DFT (PBEsol) predicts that BiCu2CsCl6 (space group R-3, #148) (-2% uniaxial deformation along [0001]) (remark: without LO-TO splitting) has a highest optical phonon frequency at Γ of 280 cm⁻¹. SOGGA11 predicts that GaZnMo4C2 (space group P-6m2, #187) has a mean atomic volume of 13.5 A^3/atom. r2SCAN meta-GGA predicts that AgSrAs (space group P6_3/mmc, #194) (remark: doubtful: the gap is so narrow that the bands may be crossed or inverted) has a theoretical lowest direct bandgap of 0.084 eV. DFT (PBEsol) gives Pt4Cu (space group I4/m) a B0 of 264 GPa. In experiments on Cu2GeSe3 (Cc), the volume is 21.48 Å³/atom (293 K, diffraction). DFT (PBEsol) gives orthorhombic Cu2GeSe3 (space group Imm2) a mean atomic volume of 21.2 A^3/atom. r2SCAN meta-GGA predicts that ZnMg6O7 (space group Immm, #71) has a theoretical energy band gap of 4.24 eV. SOGGA11 predicts that CuRuIrTi (space group Pmmm, #47) has a theoretical energy band gap of 0.00 eV. r2SCAN meta-GGA predicts that ordered Ge0.75Sn0.25 (space group C2/m, #12) has a volumetric mass density of 5.426 g cm⁻³, a ⟨dNN⟩ of 2.499 Å, a lattice constant a of 13.86 Å, a lattice parameter b of 4.170 Å, a lattice constant c of 7.236 Å and a cell angle beta (conventional cell) of 99.93 °.